- Mg3Zn2Te5 (space group I-4m2): r2SCAN+D3(BJ) computed band gap Eg 2.3 eV
- BiSb3P4O4 (space group P1): r2SCAN+D4 computed band gap Eg 1.1 eV
- SiO2 (space group P2_1/c), +0.75% biaxial strain in the (100) plane: optB86b-vdW computed band gap Eg 5.6 eV; vs expt.: unstrained SiO2 (phase not stated): band gap 9.0 eV (300 K)
- Ta2Nb2CN (space group Pm), on the lattice of Ta2V2CN: SCAN computed band gap Eg 0.0 eV
- BaZnOS (space group P63mc): HSE06 hybrid DFT computed band gap Eg 3.6 eV; vs expt.: BaZnOS (orthorhombic): band gap 3.9 eV
- MgTl2SiSe4 (space group I-42m), +2% biaxial strain in the (001) plane: DFT-LDA computed band gap Eg 0.3 eV
- MgYAu2 (space group Fm-3m): SCAN computed band gap Eg 0.0 eV
- 3R-MoSe2 (space group R3m), -1.2% biaxial strain in the (0001) plane: vdW-DF-cx computed band gap Eg 0.9 eV; vs expt.: MoSe2 (R3m): optical gap 1.54 eV (nanostructure, 1 layer, photoluminescence)
- Sr2ScAg3 (space group P4/mmm): WC computed band gap Eg 0.0 eV
- HfTa2Nb3C6 (space group P4mm): SCAN computed band gap Eg 0.0 eV
- Mg2LaAg (space group F-43m): HSE06 hybrid DFT computed band gap Eg 0.0 eV
- Ca3WO6 (space group P2_1/c), -1.2% biaxial strain in the (100) plane: HSE06 hybrid DFT computed band gap Eg 4.8 eV; vs expt.: unstrained Ca3WO6 (P21/c): band gap 3.6 eV (powder, diffuse reflectance)